Calculated properties

Formula & Space group & Method & Remark & Result & lab value \\
\hline
barium zirconium tungsten oxide Ba16Zr7WO32 & #123 & r2SCAN0 & the magnetic order is undecided & highest magnetic moment on any atom 0.88 μB; μ_0M_s 0.03 T & - \\
Cu2Ge3O8 & #12 & r2SCAN+U & - & highest magnetic moment on any atom 0.73 μB; μ_0M_s 0.00 T; energy gain of the FM state over the most stable alternative spin configuration -3 meV per magnetic atom & - \\
Ba4CaMnSi8B4O28 & #42 & PBE0 & the magnetic order is undecided & highest magnetic moment on any atom 4.32 μB; μ_0M_s 0.10 T & - \\
calcium nickel titanium fluoride Ca3NiTi8F40 & #8 & PBE0 & the magnetic order is undecided & highest magnetic moment on any atom 1.78 μB; μ_0M_s 0.03 T & - \\
Cu2RhO5 & C2/c & r²SCAN & - & highest magnetic moment on any atom 0.80 μB; μ_0M_s 0.00 T; energy gain of the FM state over the most stable alternative spin configuration -50 meV per magnetic atom & - \\
BiI3-type VBr3 & - & optB88-vdW & - & highest magnetic moment on any atom 1.84 μB; μ_0M_s 0.22 T; spin polarization ratio at the Fermi energy (absolute value) 100 %; energy gain of the FM state over the most stable alternative spin configuration 10 meV per magnetic atom & - \\
NiSiO3 & #148 & r2SCAN+U+rVV10 & - & highest magnetic moment on any atom 1.69 μB; μ_0M_s 0.00 T; energy gain of the FM state over the most stable alternative spin configuration -3 meV per magnetic atom & - \\
Sr2MnSbO6 & #87 & HSE06 & - & highest magnetic moment on any atom 3.30 μB; μ_0M_s 0.38 T; energy gain of the FM state over the most stable alternative spin configuration 2 meV per magnetic atom & - \\
chromium titanium fluoride CrTi2F9 & #8 & r2SCAN+U & - & highest magnetic moment on any atom 2.37 μB; μ_0M_s 0.07 T; energy gain of the FM state over the most stable alternative spin configuration 5 meV per magnetic atom & - \\
monoclinic FeAsO4 & - & r2SCAN+rVV10 & - & highest magnetic moment on any atom 3.79 μB; μ_0M_s 0.00 T; energy gain of the FM state over the most stable alternative spin configuration -49 meV per magnetic atom & ordered moment 4.01 μB (for Fe, 4.2 K, time-of-flight neutron powder diffraction) \\
iron rhodium boride FeRh6B3 & #8 & r²SCAN & - & highest magnetic moment on any atom 3.08 μB; μ_0M_s 0.50 T; spin polarization ratio at the Fermi energy (absolute value) 28 %; energy gain of the FM state over the most stable alternative spin configuration 37 meV per magnetic atom & FeRh6B3 (alloy, P63mc): saturation moment per atom 0.36 μB (magnetisation measurement) \\
tetragonal Fe3B & #82 & r²SCAN & - & highest magnetic moment on any atom 2.65 μB; μ_0M_s 2.15 T; spin polarization ratio at the Fermi energy (absolute value) 33 %; energy gain of the FM state over the most stable alternative spin configuration 127 meV per magnetic atom & saturation magnetisation 1.62 T (tetragonal, 298 K) \\
Sc2Mo & P4/nmm & r²SCAN & the magnetic order is undecided & highest magnetic moment on any atom 0.40 μB; μ_0M_s 0.11 T; spin polarization ratio at the Fermi energy (absolute value) 23 %; energy gain of the FM state over the most stable alternative spin configuration 2 meV per magnetic atom & - \\
iron cobalt silicide Fe3Co4Si & #139 & PBEsol & - & highest magnetic moment on any atom 2.70 μB; μ_0M_s 1.85 T; spin polarization ratio at the Fermi energy (absolute value) 45 %; energy gain of the FM state over the most stable alternative spin configuration 89 meV per magnetic atom & - \\
Zr-V-Ni-Ru compound Zr4V4Ni3Ru & #6 & r²SCAN & the magnetic order is undecided & highest magnetic moment on any atom 0.99 μB; μ_0M_s 0.16 T; spin polarization ratio at the Fermi energy (absolute value) 8 % & - \\
weberite-type Ag2NiCrF7 & #74 & r2SCAN+U & the magnetic order is undecided & highest magnetic moment on any atom 2.41 μB; μ_0M_s 0.00 T; energy gain of the FM state over the most stable alternative spin configuration -3 meV per magnetic atom & - \\
lanthanum iridium oxide La5Ir2O12 & #12 & r²SCAN & - & highest magnetic moment on any atom 0.60 μB; μ_0M_s 0.00 T; energy gain of the FM state over the most stable alternative spin configuration -31 meV per magnetic atom & - \\
Ba7La16Cu4Pt4VO40 & P1 & HSE06 & the magnetic order is undecided & highest magnetic moment on any atom 1.46 μB; μ_0M_s 0.01 T & - \\
Mn-V-Ga compound Mn2VGa & #225 & r²SCAN & - & highest magnetic moment on any atom 3.39 μB; μ_0M_s 0.93 T; spin polarization ratio at the Fermi energy (absolute value) 6 % & ordered moment 1.28 μB (for Mn, with roughly 8% anti-site disorder, at 6 K, by neutron diffraction), saturation moment per atom 0.415 μB (L2_1) \\
BaMnB2O5 & #14 & r2SCAN+U & - & highest magnetic moment on any atom 4.13 μB; μ_0M_s 0.00 T; energy gain of the FM state over the most stable alternative spin configuration -23 meV per magnetic atom & - \\
scandium bismuth sulfide Sc4BiS2 & #62 & r²SCAN & the magnetic order is undecided & highest magnetic moment on any atom 0.09 μB; μ_0M_s 0.04 T; spin polarization ratio at the Fermi energy (absolute value) 21 % & - \\
NiZr4O3(PO4)(P2O7)3 & P1 & r²SCAN & the magnetic order is undecided & highest magnetic moment on any atom 2.07 μB; μ_0M_s 0.10 T; energy gain of the FM state over the most stable alternative spin configuration 0.0 meV per magnetic atom & - \\
Gd-Lu-Ni compound Gd2LuNi9 & #160 & r²SCAN & - & highest magnetic moment on any atom 7.09 μB; μ_0M_s 0.14 T; spin polarization ratio at the Fermi energy (absolute value) 42 %; energy gain of the FM state over the most stable alternative spin configuration -16 meV per magnetic atom & - \\
Ruddlesden-Popper Sr3Cr2O7 & I4/mmm & HSE06 & - & highest magnetic moment on any atom 1.63 μB; μ_0M_s 0.00 T & - \\
Sr19Al9N9 & C2/m & r2SCAN+rVV10 & the magnetic order is undecided & highest magnetic moment on any atom 0.16 μB; μ_0M_s 0.01 T; spin polarization ratio at the Fermi energy (absolute value) 30 %; energy gain of the FM state over the most stable alternative spin configuration 0.0 meV per magnetic atom & - \\
titanium molybdenum nitride TiMoN2 & #187 & r²SCAN & the magnetic order is undecided & highest magnetic moment on any atom 0.16 μB; μ_0M_s 0.10 T; spin polarization ratio at the Fermi energy (absolute value) 24 %; energy gain of the FM state over the most stable alternative spin configuration 0.0 meV per magnetic atom & - \\
gadolinium telluride Gd5Te7 & #12 & r²SCAN & the magnetic order is undecided & highest magnetic moment on any atom 7.09 μB; μ_0M_s 0.00 T; spin polarization ratio at the Fermi energy (absolute value) 0.00 %; energy gain of the FM state over the most stable alternative spin configuration -3 meV per magnetic atom & - \\
thorium iron aluminum germanide Th2FeAl4Ge2 & #139 & r²SCAN & - & highest magnetic moment on any atom 0.60 μB; μ_0M_s 0.00 T; spin polarization ratio at the Fermi energy (absolute value) 0.00 %; energy gain of the FM state over the most stable alternative spin configuration -7 meV per magnetic atom & - \\
magnesium titanium oxide MgTi2O4 & #88 & r2SCAN+U & - & highest magnetic moment on any atom 0.66 μB; μ_0M_s 0.00 T; energy gain of the FM state over the most stable alternative spin configuration -10 meV per magnetic atom & - \\
indium niobium selenide In17NbSe27 & #1 & r²SCAN & - & highest magnetic moment on any atom 0.43 μB; μ_0M_s 0.00 T; spin polarization ratio at the Fermi energy (absolute value) 0.00 %; energy gain of the FM state over the most stable alternative spin configuration -11 meV per magnetic atom & - \\
lithium magnesium vanadium oxide LiMg3VO5 & #8 & r2SCAN+U & - & highest magnetic moment on any atom 1.49 μB; μ_0M_s 0.00 T; energy gain of the FM state over the most stable alternative spin configuration -52 meV per magnetic atom & - \\
Mn3(SeO3)4 & P-1 & r2SCAN+U+rVV10 & the magnetic order is undecided & highest magnetic moment on any atom 4.17 μB; μ_0M_s 0.57 T; energy gain of the FM state over the most stable alternative spin configuration 0.0 meV per magnetic atom & - \\